AgTaO3 in R-3c, +4.5% uniaxial strain along [1-100], other dimensions held / DFT-LDA (remark: doubtful) / hole effective mass (harmonic mean over directions) 1.277 m_e
PbSiAs2, 2D slab / hybrid DFT (HSE06) (remark: doubtful) / conduction band minimum below the vacuum level 3.3 eV
CuFe7C2 in P4/mmm / DFT-LDA / V/N 10 A^3/atom
Co2PtSi6 in Immm / MACE-MPA-0 (machine-learned potential) / modulus of rigidity (Hill average) 42.67 GPa / Young's modulus (Voigt–Reuss–Hill average) 117.6 GPa
AgCu2 in P-3m1 / vdW-DF-cx / V/N 13 A^3/atom
zinc-blende SiGe / HSE06@PBE / theoretical E_g 1.1 eV; vs lab value: Si0.5Ge0.5 (alloy, amorphous): optical gap = 1.43 eV (film, hydrogenated a-Si,Ge:H, about 50 at.% Ge, magnetron sputtered, Tauc plot)
Ga3Al3NP5 in Pmm2 / GFN1-xTB (tight binding) / V/N 20 A^3/atom
FeGa2Te4 in P-42m, at 1.5 GPa / DFT (PBE) / V/N 30 A^3/atom
Cu2H2OS in Pm, +0.8% biaxial strain in the (001) plane / MACE-MPA-0 (machine-learned potential) / strain energy per atom 0.258 meV per atom / mean in-plane stress σ_∥ (positive = tensile) 0.420 GPa
Ni3Sn4 in C2/m, -3% biaxial strain in the (100) plane / DFT (PBEsol) / V/N 17 A^3/atom; vs lab value: unstrained Ni3Sn4 (C2/m): volume = 17.86 Å³/atom (diffraction)
HgZn5S4Se2 in Cm / Stillinger-Weber (force field) (remark: without LO-TO splitting) / highest-frequency Γ mode without LO–TO splitting 449 cm-1
Li2NbBiO6 in R3, under biaxial strain of +2% in the (0001) plane / DFT (PBEsol) / lattice strain perpendicular to the (0001) planes 0.118 %
LaScIn6 in P4/mmm, +2.4% biaxial strain in the (001) plane / DFT (PBE) (remark: doubtful) / average DOS within approximately ±0.2 eV of the Fermi level 0.504 states/eV per atom
HfZrO4 (HZO) in P-4m2, under biaxial strain of -0.5% in the (110) plane / PBE0 / theoretical lowest direct band-gap energy E_dir 6.728 eV
hcp cobalt in P63/mmc / DFT (PBE) / lowest zone-center optical phonon frequency (negative if imaginary) 150.8 cm-1
Ru2PtNi in Cmmm / DFT (PBE) / average DOS within approximately ±0.2 eV of the Fermi level 1.582 states/eV per atom / Fermi-surface average of v_F 3.388 10⁵ m/s / direction-averaged ω_p 7.213 eV / (ρλ)_avg over directions 4.351 10⁻¹⁶ Ω m²
Mo2SeS3, 2D slab / RPBE (remark: doubtful) / ionization potential 5.5 eV
lonsdaleite germanium, under biaxial strain of +1.2% in the (0001) plane / GFN1-xTB (tight binding) / strain energy per atom 3.027 meV per atom / mean in-plane stress σ_∥ (positive = tensile) 1.650 GPa
Cd2SnZnO4 in Amm2, under 4 GPa pressure / PBE+D3(BJ) / mass per unit volume 7.382 g/cm3 / nearest-neighbor distance averaged over all atoms 2.146 angstrom / shortest bond length from O to its first coordination sphere 2.030 angstrom
Ga3TeS2, 2D slab, uniaxial ΔL/L_0 = +1.5% along the in-plane direction orthogonal to a shortest lattice vector / DFT (PBE) / theoretical lowest direct band-gap energy E_dir 1.555 eV
Zn2SSe in P3m1, under biaxial strain of -1% in the (0001) plane / DFT (PBE) / strain energy per atom 2.184 meV per atom / mean in-plane stress σ_∥ (positive = tensile) -1.362 GPa
Li2CuNbO4 in P-6m2 / MACE-MPA-0 (machine-learned potential) / elastic tensor component C11 131.4 GPa / elastic tensor component C12 194.1 GPa / elastic tensor component C13 37.74 GPa / elastic tensor component C33 49.89 GPa / elastic tensor component C44 27.78 GPa
SrV4O8 in C2/m / DFT (r2SCAN) / largest single-site spin moment (m_max) 1.730 μ_B
GaTe (gallium telluride), 2D slab, uniaxial ΔL/L_0 = +1% along the in-plane direction orthogonal to a shortest lattice vector / DFT (PBEsol) / theoretical E_g 1.5 eV